According to hybrid DFT (HSE06), Al at the Hg position (Al_Hg) in orthorhombic Cd2HgS2Se (space group No. 36) (1 out of 6) has a computed largest spacing between adjacent energy levels near the Fermi level of 1.364 eV and a computed energy gap between occupied and unoccupied states of 0.000 eV.
At the N12 level, Re substituting for Ge in LiNbO3-type ZnGeO3 (space group R3c) (1 in 8) shows a computed largest spacing between adjacent energy levels near the Fermi level of 1.705 eV and a computed energy gap between occupied and unoccupied states of 0.234 eV.
At the DFT-PBEsol level, a neutral Au monovacancy (V_Au) in monoclinic AgAuBaS2 (space group No. 12) (cell size N_atoms = 30) shows a computed largest spacing between adjacent energy levels near the Fermi level of 1.070 eV and a computed energy gap between occupied and unoccupied states of 0.000 eV.
At the hybrid DFT (HSE06) level, Si at the Te position (Si_Te) (site 5 of 5) in rhombohedral Ga7Te10 (space group No. 155) (1 out of 20) shows a computed largest spacing between adjacent energy levels near the Fermi level of 1.207 eV and a computed energy gap between occupied and unoccupied states of 1.207 eV.
At the evGW0@PBEsol level, triclinic Cl6SbSe11 (space group No. 1) (dopants close together) (remark: doubtful: the cells may differ in a second way, such as a distortion that only some of them made, so their differences needn't come from the stated change) shows a computed largest spacing between adjacent energy levels near the Fermi level of 1.043 eV and a computed energy gap between occupied and unoccupied states of 1.043 eV.
At the hybrid DFT (HSE06) level, Ge at the Sn position (Ge_Sn) (site 1 of 3) in monoclinic F5OSn2 (space group No. 12) (doped with 25% germanium) shows a computed largest spacing between adjacent energy levels near the Fermi level of 3.624 eV and a computed energy gap between occupied and unoccupied states of 3.624 eV.
According to hybrid DFT (HSE06), Si at the As position (Si_As) (site 1 of 2) in trigonal ordered InP0.75As0.25 (space group No. 156) (1 out of 6) has a computed largest spacing between adjacent energy levels near the Fermi level of 0.678 eV and a computed energy gap between occupied and unoccupied states of 0.000 eV.
At the TM level, tetragonal Ga2Ge3N8Zn3 (space group No. 81) shows a computed largest spacing between adjacent energy levels near the Fermi level of 1.428 eV and a computed energy gap between occupied and unoccupied states of 1.428 eV.
According to hybrid DFT (HSE06), In at the Zn position (In_Zn) (site 3 of 3) in orthorhombic S2SeZn3 (space group No. 36) (doped with 16.7% indium) (remark: doubtful: the moment doesn't fit the electron count, so bands are partly filled on this k-mesh) has a computed largest spacing between adjacent energy levels near the Fermi level of 1.407 eV, a computed energy gap between occupied and unoccupied states of 0.000 eV, a total spin moment per cell of 0.748 μ_B and a maximum atom-resolved spin moment of 0.231 μ_B.
At the HISS level, tetragonal GdRbTe4 (space group No. 125) shows a computed largest spacing between adjacent energy levels near the Fermi level of 1.009 eV, a computed energy gap between occupied and unoccupied states of 1.009 eV and a maximum atom-resolved spin moment of 7.099 μ_B.
According to SCAN+rVV10, zinc-blende TeZn has a computed largest spacing between adjacent energy levels near the Fermi level of 1.532 eV and a computed energy gap between occupied and unoccupied states of 1.532 eV. In experiments on it, the band gap is 2.25 eV (sphalerite, at Γ).
According to hybrid DFT (HSE06), Ga substituting for Sn in MgCu2SnTe4 (space group I-42m) (1 in 4) has a computed largest spacing between adjacent energy levels near the Fermi level of 0.949 eV and a computed energy gap between occupied and unoccupied states of 0.000 eV.
At the DFT-PBEsol level, Bi at the Te position (Bi_Te) in tetragonal AgAlCd2Te4 (space group No. 121) (1 out of 16) shows a computed largest spacing between adjacent energy levels near the Fermi level of 0.579 eV and a computed energy gap between occupied and unoccupied states of 0.000 eV.
At the HISS level, As substituting for O (4-fold site) in fergusonite LuNbO4 (space group C2/c) (1 in 16) shows a computed largest spacing between adjacent energy levels near the Fermi level of 2.134 eV, a computed energy gap between occupied and unoccupied states of 2.134 eV, a total spin moment per cell of 1 μ_B and a maximum atom-resolved spin moment of 0.429 μ_B.
At the DFT (r2SCAN) level, orthorhombic As5Ga2In4P (space group No. 25) shows a computed largest spacing between adjacent energy levels near the Fermi level of 0.366 eV and a computed energy gap between occupied and unoccupied states of 0.366 eV.
According to HISS, kesterite-type Cu2S4SnZn has a computed largest spacing between adjacent energy levels near the Fermi level of 2.098 eV and a computed energy gap between occupied and unoccupied states of 2.098 eV.
According to TASK, In substituting for Te in α-TeO2 (space group P41212) (1 in 8) (remark: doubtful: a missing or small moment may come from starting with too little spin, or none) has a computed largest spacing between adjacent energy levels near the Fermi level of 3.622 eV and a computed energy gap between occupied and unoccupied states of 0.000 eV. Experimentally, undoped TeO2 (α, P41212) has an optical gap of 3.75 eV.
According to DFT (r2SCAN), Sc at the Zr position (Sc_Zr) in Ruddlesden-Popper Ba2O4Zr (space group No. 139) (1 out of 5) has a computed largest spacing between adjacent energy levels near the Fermi level of 3.727 eV and a computed energy gap between occupied and unoccupied states of 0.000 eV.
At the DSH level, CaY2O4 (space group Cmcm) shows a computed largest spacing between adjacent energy levels near the Fermi level of 6.196 eV and a computed energy gap between occupied and unoccupied states of 6.196 eV.
According to hybrid DFT (HSE06), rhombohedral CsS2Sc (space group No. 166) has a computed largest spacing between adjacent energy levels near the Fermi level of 2.634 eV and a computed energy gap between occupied and unoccupied states of 2.634 eV.
According to hybrid DFT (HSE06), RbTaP2O8 (space group C2/m) has a computed largest spacing between adjacent energy levels near the Fermi level of 5.103 eV and a computed energy gap between occupied and unoccupied states of 5.103 eV.
At the DFT (LDA) level, a neutral S vacancy in Na6S2O9 (space group I4/mmm) (34-atom cell) (remark: doubtful) shows a computed largest spacing between adjacent energy levels near the Fermi level of 1.647 eV.
At the DFT (r2SCAN) level, a neutral H interstitial (H_i) in triclinic Cd3Hg3Se2Te4 (space group No. 1) (cell size N_atoms = 24) shows a computed largest spacing between adjacent energy levels near the Fermi level of 0.350 eV and a computed energy gap between occupied and unoccupied states of 0.000 eV.
At the hybrid DFT (HSE06) level, monoclinic Bi2CaO4 (space group No. 12) shows a computed largest spacing between adjacent energy levels near the Fermi level of 2.909 eV and a computed energy gap between occupied and unoccupied states of 2.909 eV.
According to CAM-B3LYP, S at the O position (S_O) (next to 1 Al) in tetragonal Al2Ca3O6 (space group No. 139) (1 out of 30) has a computed largest spacing between adjacent energy levels near the Fermi level of 7.537 eV and a computed energy gap between occupied and unoccupied states of 7.537 eV.
According to HISS, Na at the Li position (Na_Li) in monoclinic Cu2Li2O6Te (space group No. 12) (1 out of 8) has a computed largest spacing between adjacent energy levels near the Fermi level of 4.945 eV, a computed energy gap between occupied and unoccupied states of 4.945 eV, a total spin moment per cell of 0.000 μ_B and a maximum atom-resolved spin moment of 0.777 μ_B.
According to HSE12s, scheelite-type LuO4V has a computed largest spacing between adjacent energy levels near the Fermi level of 4.441 eV and a computed energy gap between occupied and unoccupied states of 4.441 eV. In the lab, LuO4V (I41/amd) shows a band gap of 3.87 eV (luminescence excitation spectra).
At the hybrid DFT (HSE06) level, a neutral Te antisite on the Se site (Te_Se) (site 3 of 3) in rhombohedral ordered PbSe0.625Te0.375 (space group No. 166) (cell size N_atoms = 48) shows a computed largest spacing between adjacent energy levels near the Fermi level of 0.898 eV and a computed energy gap between occupied and unoccupied states of 0.898 eV.
At the hybrid DFT (HSE06) level, a neutral Sc antisite on the Y site (Sc_Y) in trigonal Al3N6Sc2Y (space group No. 164) (cell size N_atoms = 48) shows a computed largest spacing between adjacent energy levels near the Fermi level of 1.034 eV and a computed energy gap between occupied and unoccupied states of 1.034 eV.
According to hybrid DFT (HSE06), a neutral Al monovacancy (V_Al) (next to 4 Sb) in orthorhombic Al5Sb3Te3 (space group No. 25) (cell size N_atoms = 44) has a computed largest spacing between adjacent energy levels near the Fermi level of 1.312 eV and a computed energy gap between occupied and unoccupied states of 0.000 eV.
At the hybrid DFT (HSE06) level, Pb4SnSe2Te3 (space group C2/m) shows a computed largest spacing between adjacent energy levels near the Fermi level of 0.753 eV and a computed energy gap between occupied and unoccupied states of 0.753 eV.
According to DFT-PBEsol, Ti at the vanadium position (Ti_V) in orthorhombic AgCs2S4V (space group No. 70) (1 out of 4) has a computed largest spacing between adjacent energy levels near the Fermi level of 1.326 eV and a computed energy gap between occupied and unoccupied states of 0.000 eV.